formula; symmetry; system; method; minimum direct gap from r²SCAN-based G₀W₀ [eV]; difference between the direct and fundamental band gaps (G0W0 from r2SCAN) [eV]; expt.
Ag2Au4Ga3Al3O12; C2/m, no. 12; start: r²SCAN; G0W0@r²SCAN; 2.19; 0.05; -
sodalite-type Ca4Al6O13; -; start: r²SCAN; G0W0@r²SCAN; 6.75; 0.00; -
Na2O2; P-62m, no. 189; start: r²SCAN; G0W0@r²SCAN; 6.51; 0.46; -
BaAl2Te4; P4/nbm, no. 125; start: r²SCAN; G0W0@r²SCAN; 2.88; 0.00; -
NaMg2Al2SbTe4; C2, no. 5; start: r²SCAN; G0W0@r²SCAN; 3.38; 0.00; -
monoclinic As2Se3; -; start: r²SCAN; G0W0@r²SCAN; 2.70; 0.21; As2Se3 (phase not stated): smallest direct gap 2.0 eV (single crystal, 300 K, optical absorption)
K2Pd3HfSe6; R-3m, no. 166; start: r²SCAN; G0W0@r²SCAN; 1.39; 0.03; -
K2BiInS4; P2/c, no. 13; start: r²SCAN; G0W0@r²SCAN; 3.31; 0.31; -
anatase TiO2; I41/amd; start: r²SCAN; G0W0@r²SCAN; 4.08; 0.34; smallest direct gap 3.5 eV (anatase)
YTaO4; I41/amd; -; G0W0@r²SCAN; 6.73; 0.00; YTaO4 (C2/c): optical gap 5.0 eV (single crystal, absorption edge from Tauc plots of polarized transmittance)
HgSb2O6; P-31m; start: r²SCAN; G0W0@r²SCAN; 3.27; 0.73; -
CaBi2O6; P-31m, no. 162; start: r²SCAN; G0W0@r²SCAN; 3.11; 0.19; -
MgAl2Te4; Pna2_1, no. 33; start: r²SCAN; G0W0@r²SCAN; 3.07; 0.00; -
magnesite (MgCO3); -; -; G0W0@r²SCAN; 9.59; 0.42; -
WBSeS2; R3m; start: r²SCAN; G0W0@r²SCAN; 2.24; 0.84; -
Al3AsS3; Pmn21; start: r²SCAN; G0W0@r²SCAN; 3.02; 0.00; -